DFT results

## Co8PdS8 [I4/mmm]
DFT (LDA) results
D(E) averaged from about 0.4 eV below to about 0.4 eV above EF: 0.491 states/eV per atom

## ordered In0.25Ga0.75Se0.75S0.25, neutral point defect Va_Se (next to 3 Ga) in a sheet, cell size N_atoms = 48
hybrid DFT (HSE06) results
remark: doubtful
ionization energy: 5.92 eV

## Ga2In4P5As [No. 6], neutral point defect Va_In (site 1 of 4), cell size N_atoms = 24
DFT-PBEsol results
remark: doubtful: the moment doesn't fit the electron count, so bands are partly filled on this k-mesh
calculated ε(lowest unoccupied) − ε(highest occupied): 0.000 eV

## ordered Ta0.5Nb0.5Zn [No. 99]
hybrid DFT (HSE06) results
mean atomic volume: 17.0 Å³ per atom

## SrLa2 [P-3m1], (10-11) surface, 12.4 Å film
DFT (r2SCAN) results
D(E) averaged from about 0.2 eV below to about 0.2 eV above EF: 1.594 states/eV per atom

## ordered In0.875Al0.125P0.25Sb0.75 [No. 6], point defect Hf_In (site 3 of 7), sublattice concentration 1/14
hybrid DFT (HSE06) results
calculated widest band gap in the vicinity of the Fermi level: 0.260 eV
calculated ε(lowest unoccupied) − ε(highest occupied): 0.000 eV

## ZrTaC2 [P3m1], Sc substituting for Ta (site 2 of 3), 1 in 9
DFT-PBEsol results
D(E) averaged from about 0.4 eV below to about 0.4 eV above EF: 0.257 states/eV per atom

## MnP-type PdGe [Pnma], (110) surface, 6.1 Å film
hybrid DFT (HSE06) results
D(E) averaged from about 0.2 eV below to about 0.2 eV above EF: 0.363 states/eV per atom

## Ti5Te4 [No. 87], point defect Gd_Ti (12-fold site), sublattice concentration 1/15
hybrid DFT (HSE06) results
remark: doubtful: it includes the strain energy of another functional's geometry
substitution energy: 0.34 eV

## Ru2YGeC [No. 63]
DFT-PBEsol results
enthalpy of formation: -0.51 eV atom⁻¹

## InLaO3 [No. 194], point defect Sr_La, sublattice concentration 1/6
DFT (r2SCAN) results
lattice parameter a: 3.835 Å
lattice parameter c: 12.38 Å
mean dopant–neighbour distance over the 6 closest atoms: 2.507 Å
change in cell volume per atom: 0.395 %

## SrAgBi [R-3m], (11-20) surface, 7.5 Å film
DFT (r2SCAN) results
remark: doubtful: it includes the strain energy of another functional's geometry
E_surf: 0.62 J m-2

## AgRbS3, (001) slab, ~10 Å thick, indexed on the ordered crystal's axes, outermost S replaced by Se
sX-LDA results
calculated lowest direct bandgap: 2.054 eV

## Al6CuNiPt2 [No. 8], (010) facet, film thickness 6.2 Å
r2SCAN+rVV10 results
E_surf: 1.75 J m-2

## ordered CdSe0.5S0.5 [No. 115]
DFT (LDA) results
remark: doubtful: it includes the strain energy of another functional's geometry
ΔH_mix relative to CdS (F-43m) and CdSe (F-43m): 6.145 meV per atom

## ordered Zr2Al0.25In0.75 [No. 44]
DFT-PBEsol results
mean atomic volume: 21.2 Å³ per atom

## RuMnLaP2 [No. 119], neutral point defect Va_La, cell size N_atoms = 25
DFT (r2SCAN) results
avg. 1NN radial relaxation around the defect (+ outward, − inward): -0.010 Å
largest displacement of a host atom: 0.090 Å

## 15R-SiC [R3m], Re substituting for Si (site 4 of 5), 1 in 35
DFT-PBEsol results
calculated widest band gap in the vicinity of the Fermi level: 1.162 eV
calculated ε(lowest unoccupied) − ε(highest occupied): 0.000 eV
experimental value: undoped SiC (15R, R3m): band gap = 3.0 eV (indirect)

## rhombohedral BiBaO3
DFT (r2SCAN) results
lattice parameter a: 6.203 Å
lattice parameter c: 14.97 Å
experimental value: a = 6.179, c = 15.039 Å (diffraction)

## GeSi4 [I-4m2], neutral Si vacancy (site 2 of 5), 50-atom cell
DFT (r2SCAN) results
avg. 1NN radial relaxation around the defect (+ outward, − inward): -0.104 Å
largest displacement of a host atom: 0.112 Å

## Al4Cu3 [No. 166]
optPBE-vdW results
remark: doubtful: it includes the strain energy of another functional's geometry
enthalpy of formation: -0.10 eV atom⁻¹

## Al2CoY, (001) slab, thickness ≈ 14 Å
HISS results
E_vac − EF: 3.99 eV

## AuNbZr2 [No. 123], (110) facet, film thickness 9.7 Å
DFT (r2SCAN) results
D(E) averaged from about 0.2 eV below to about 0.2 eV above EF: 1.125 states/eV per atom

## BiPd14Zr [No. 123], neutral point defect Va_Pd (site 2 of 5), 32 atoms per supercell, pure elements as reference
PET-OMAD-S (machine-learned potential) results
formation energy E_f: 1.13 eV